N in Cmcm (at 4.5 GPa) was studied in HSE06+D3, where its calculated E_g^dir equals 8.742 eV and its harmonic mean of the directional hole effective masses equals 3.071 m_0. In the lab, N2 (Pa-3) shows an optical gap of 8.5 eV (film, 6 K, VUV absorption). Within PBEsol, Ca2V2S3O3 in Fmm2 (remark: not the ground state; doubtful: differences from other cells or methods may come from unequal k-meshes, smearings or other settings) is found to have a largest atomic spin magnetic moment of 0.673 Bohr magnetons. Fe3CuN in Pm-3m was studied in rSCAN, where its average DOS within approximately ±0.2 eV of the Fermi level equals 0.670 states/eV per atom, its spin polarisation near the Fermi level equals -75.44 % and its largest atomic spin magnetic moment equals 2.698 Bohr magnetons. Within mTASK, Pb3HfTiMnO9 in P3m1 is found to have a calculated bandgap of 1.93 eV. Within r2SCAN, RbKHgSb in P-6m2 is found to have a calculated bandgap of 0.00 eV. Ni3ZnO7 in R-3 ((0001) biaxial strain, ε_∥ = +2%, ε_⊥ = 0) was studied in PET-MAD-S 1.6 (machine-learned potential), where its energy relative to the unstrained structure equals 10.22 meV atom⁻¹ and its mean biaxial stress (tension positive) equals 7.893 GPa. Ga2Al3BAs6 in Cm was studied in PBEsol, where its average electron effective mass equals 0.20 m_0. Ti4Co3IrSb4 in P-43m was studied in mBJ, where its calculated E_g^dir equals 0.791 eV. NiSbO2 in C222_1 (opposite spins on successive (001) layers) was studied in LDA, where its magnetic moment per atom equals 0.00 μB per atom. Within LDA, WPt5 in P4/mmm is found to have an average DOS within approximately ±0.2 eV of the Fermi level of 1.222 states/eV per atom. Sr2In6Si in P-3m1 was studied in r2SCAN+rVV10+SOC, where its E_form equals -0.33 eV atom⁻¹. LaSc3S6 in Imm2 was studied in PBEsol, where its E_form equals -1.91 eV atom⁻¹. Within r2SCAN, LaNi2Ga in P6_3/mmc is found to have an average DOS within approximately ±0.2 eV of the Fermi level of 0.687 states/eV per atom. Within HSE06, YNiO2 in P4/mmm (in the unit cell of LaNiO2) is found to have a calculated bandgap of 0.00 eV. La3AsS in P2_1/m was studied in r2SCAN, where its average La-site bond length (first coordination sphere) equals 3.028 angstrom. Within RPA@r2SCAN, ScWN3 in Pmc21 (remark: doubtful: it includes the strain energy of another functional's geometry) is found to have an E_form of -0.85 eV atom⁻¹. YZrNO2 in I2_12_12_1 was studied in SCAN+rVV10, where its average electron effective mass equals 0.58 m_0. Within r2SCAN, Ge3Si2C in P3m1 (+1% (10-10) biaxial strain) is found to have a unit-cell parameter c of 18.67 angstrom, a volumetric mass density of 4.288 g/cm^3, a nearest-neighbor distance averaged over all atoms of 2.194 angstrom, a shortest Ge–X distance (X in the first shell) of 2.032 angstrom, a maximum distance from Ge to its first-shell neighbors of 2.485 angstrom and an ε_zz (z normal to the (10-10) plane) of -0.531 %. Within RS-DDH, O in C2/m is found to have a calculated bandgap of 2.85 eV. Within SevenNet-l3i5 (machine-learned potential), Ba2CuO2F2 in I4/mmm (at 4 GPa) is found to have a mean atomic volume of 15.8 Å³/atom. Eu4MgIn3 in R-3m (in the unit cell of Ca4MgIn3) was studied in PBEsol, where its single-crystal elastic constant C13 equals 14.92 GPa, its single-crystal elastic constant C33 equals 101.2 GPa, its single-crystal elastic constant C44 equals 17.84 GPa, its largest atomic spin magnetic moment equals 6.843 Bohr magnetons, its Poisson's ratio (Voigt–Reuss–Hill average) equals 0.299 and its longitudinal acoustic velocity (polycrystalline average) equals 3.106 km/s. ordered Zr0.5Ti0.5Ir2Cu in P4/mmm (-2% (100) biaxial strain) was studied in r2SCAN, where its unit-cell parameter c equals 14.36 angstrom, its volumetric mass density equals 15.18 g/cm^3, its nearest-neighbor distance averaged over all atoms equals 2.628 angstrom, its shortest Zr–X distance (X in the first shell) equals 2.691 angstrom, its maximum distance from Zr to its first-shell neighbors equals 2.810 angstrom and its ε_zz (z normal to the (100) plane) equals 2.204 %. Y2Ru2O7 in Fd-3m was studied in mTASK, where its calculated bandgap equals 0.00 eV. TaGe in Cmmm was studied in WC, where its average DOS within approximately ±0.4 eV of the Fermi level equals 0.836 states/eV per atom.